{"formula": "CdInPS", "sg": "R3m", "xc": "DFT-r2SCAN", "remark": "without LO-TO splitting", "top optical phonon [cm⁻¹]": 317}
{"formula": "tetragonal intermetallic Sc₃CoIn₂", "sg": "P4/mmm, #123", "xc": "DFT-PBEsol", "remark": "without LO-TO splitting", "top optical phonon [cm⁻¹]": 270}
{"formula": "scheelite-type LuVO₄", "xc": "DFT-r2SCAN", "volume [Å³ per atom]": 11.3, "measured": "LuVO4 (I41/amd): volume = 12.80 Å³/atom (298 K, diffraction)"}
{"formula": "cubic barium thallium tantalum oxide (Ba₂TlTaO₆)", "sg": "Fm3̄m, #225", "case": "-1.6% uniaxial deformation along [001]", "xc": "r2SCANh", "volume [Å³ per atom]": 14.8}
{"formula": "β-BaZrP₂O₈", "xc": "DFT-r2SCAN", "energy of formation [eV per atom]": -3.07}
{"formula": "tetragonal Ba₃SiO₅", "sg": "I4/mcm, #140", "xc": "SG4", "mean electronic relative permittivity": 3.856, "long-wavelength refractive index (mean over directions)": 1.964, "birefringence (extraordinary less ordinary index)": -0.012}
{"formula": "cubic intermetallic TiMoNiAl", "sg": "F4̄3m, #216", "xc": "RPA@r2SCAN", "energy of formation [eV per atom]": -0.19}
{"formula": "ZnCN2", "sg": "I-42d", "case": "-0.5% uniaxial strain along [110]", "xc": "DFT-r2SCAN", "static permittivity": 6.7}
{"formula": "trigonal niobium carbide (Nb₂C)", "sg": "P3̄m1, #164", "xc": "SG4", "volume [Å³ per atom]": 13.8}
{"formula": "MnFe2Pt", "sg": "I4/mmm", "xc": "MACE-MPA-0 (machine-learned potential)", "remark": "not the ground state; doubtful: it relaxed to a cell whose proportions differ from the given one's by over 8%", "energy of formation [eV per atom]": -0.13}
{"formula": "rhombohedral CsSbTe₂", "sg": "R3̄m, #166", "xc": "PET-OMAD-S+D3(BJ) (machine-learned potential)", "volume [Å³ per atom]": 36.1}
{"formula": "TaPd", "sg": "P4/nmm", "case": "+1.6% uniaxial strain along [100]", "xc": "HISS", "density of states within about 0.2 eV of the Fermi level [states/eV per atom]": 0.334, "mean Fermi velocity [10⁵ m/s]": 6.396, "energy relative to the unstrained cell [meV/atom]": 2.121, "uniaxial stress, positive in tension [GPa]": 2.714}
{"formula": "Mg3VRh4", "sg": "R-3m", "xc": "PET-MAD-S 1.6 (machine-learned potential)", "volume [Å³ per atom]": 14.3}
{"formula": "rhombohedral intermetallic SrPd₂In", "sg": "R3̄m, #166", "xc": "r2SCAN+SOC", "computed band gap [eV]": 0.00}
{"formula": "rhombohedral intermetallic V₃Co₄Zn", "sg": "R3̄m, #166", "case": "using the Ti₃Co₄Zn cell parameters", "xc": "DFT-PBEsol", "remark": "without LO-TO splitting", "top optical phonon [cm⁻¹]": 252}
{"formula": "orthorhombic zirconium nickel nitride (Zr₃NiN)", "sg": "Cmcm, #63", "xc": "PET-OMat-S (machine-learned potential)", "remark": "without LO-TO splitting", "top optical phonon [cm⁻¹]": 478}
{"formula": "orthorhombic intermetallic Hf₂CuAl", "sg": "Amm2, #38", "xc": "DFT-PBEsol", "Poisson's ratio (Hill average)": 0.285, "longitudinal speed of sound in a polycrystal [km/s]": 4.473, "transverse speed of sound in a polycrystal [km/s]": 2.454, "elastic Debye temperature [K]": 313.0}
{"formula": "hexagonal intermetallic CdAgBi", "sg": "P6₃mc, #186", "xc": "DFT-HSE06", "energy of formation [eV per atom]": 0.07}
{"formula": "MnCo2Al", "sg": "Fm-3m", "case": "-1.2% biaxial strain in the (111) plane", "xc": "DFT-PBEsol", "density of states within about 0.2 eV of the Fermi level [states/eV per atom]": 0.497, "mean Fermi velocity [10⁵ m/s]": 1.643, "spin polarisation near the Fermi level [%]": 88.19, "largest spin moment on one atom [μB]": 2.557, "energy relative to the unstrained cell [meV/atom]": 5.035, "mean in-plane stress, positive in tension [GPa]": -6.222}
{"formula": "tetragonal Al₆As₅Sb", "sg": "P4̄m2, #115", "xc": "DFT-PBEsol", "remark": "doubtful", "static permittivity": 12.0}
{"formula": "trigonal Ca₂SF₂", "sg": "P3̄m1, #164", "case": "[0001]–[11̄00] shear strain: +3%", "xc": "r2SCAN+D4", "energy relative to the unstrained cell [meV/atom]": 2.503, "shear stress [GPa]": 1.553}
{"formula": "hexagonal intermetallic TiRhSn", "sg": "P6₃/mmc, #194", "xc": "DFT-r2SCAN", "resistivity at 300 K [μΩ cm]": 24.0}
{"formula": "tetragonal copper zinc tin sulfide (Cu₂ZnSnS₄)", "sg": "I4̄, #82", "xc": "DFT-PBEsol", "lowest optical phonon at the zone centre (negative if imaginary) [cm⁻¹]": 76.89, "mean lattice thermal conductivity at 300 K [W/(m K)]": 12.59, "lattice thermal conductivity across the c axis at 300 K [W/(m K)]": 12.63, "lattice thermal conductivity along the c axis at 300 K [W/(m K)]": 12.51, "mean lattice thermal conductivity at 300 K with a single isotope of each element [W/(m K)]": 12.84, "measured": "thermal conductivity = 5.1 W/(m K) (single crystal, 295 K, 3-omega method), thermal conductivity = 4.72 W/(m K) (300 K)"}
{"formula": "trigonal Se", "case": "[0001]–[11̄00] shear strain: +1.12%", "xc": "r2SCAN+D3(BJ)", "energy relative to the unstrained cell [meV/atom]": 0.232, "shear stress [GPa]": 0.249}